{"formula": "C15 Al2Lu", "xc": "r2SCAN", "softest optical mode frequency at q = 0 (negative if unstable) [cm^-1]": 115.9}
{"formula": "ordered GaTe0.5Se0.5", "sg": "Cm, #8", "xc": "PBE+D3(BJ)", "mean Ga-site bond distance (CN = 4) [angstrom]": 2.546}
{"formula": "GaFeDy3S7", "sg": "P63, #173", "xc": "PBE", "unit-cell parameter a [angstrom]": 9.470, "c-axis length [angstrom]": 6.210, "experiment": "a = 9.595, c = 6.111 Å (293 K, X-ray diffraction)"}
{"formula": "Ga2AlP3", "sg": "I-4m2", "xc": "PBEsol", "remark": "doubtful", "conduction-band effective mass [m₀]": 0.36}
{"formula": "lanthanum lutetium oxide", "sg": "P3m1, #156", "case": "+1.5% biaxial strain in the (0001) plane, other dimensions held", "xc": "PBEsol", "strain energy [meV atom⁻¹]": 6.846, "avg. in-plane stress (+ = tension) [GPa]": 5.327}
{"formula": "sodium metasilicate", "sg": "Cmc21, #36", "xc": "PBEsol+D3", "formation energy from the elements [eV atom⁻¹]": -2.4, "experiment": "formation enthalpy -1518.8 kJ/mol (298 K)"}
{"formula": "Pd2Co5", "sg": "C2/m, #12", "case": "-1.5% biaxial strain in the (100) plane", "xc": "PBEsol", "DOS within ~0.2 eV of EF [states/eV per atom]": 1.033, "spin polarization around the Fermi energy [%]": -68.88, "max. atomic spin moment ms [Bohr magnetons]": 1.766, "avg. in-plane stress (+ = tension) [GPa]": -6.252}
{"formula": "Zn4GeSi3N8", "sg": "P-4, #81", "xc": "PET-OMAD-S (machine-learned potential)", "remark": "without LO-TO splitting", "highest-frequency Γ mode without LO–TO splitting [cm^-1]": 910}
{"formula": "ordered Hf0.5Zr0.5S2", "sg": "P-4m2, #115", "xc": "LDA", "remark": "doubtful: it includes the strain energy of another functional's geometry", "formation energy from the elements [eV atom⁻¹]": -1.5}
{"formula": "1T-hafnium disulfide", "sg": "P-3m1, #164", "xc": "PBE+D3(BJ)", "direction-averaged hole mass mh (harmonic mean) [m₀]": 0.641}
{"formula": "ordered Mg0.75Zn0.25Se", "sg": "R-3m, #166", "xc": "PBEsol", "incompressibility [GPa]": 69}
{"formula": "WC-type niobium nitride", "case": "+0.75% biaxial strain in the (0001) plane", "xc": "LDA", "DOS within ~0.2 eV of EF [states/eV per atom]": 0.129, "strain energy [meV atom⁻¹]": 3.040, "avg. in-plane stress (+ = tension) [GPa]": 5.911}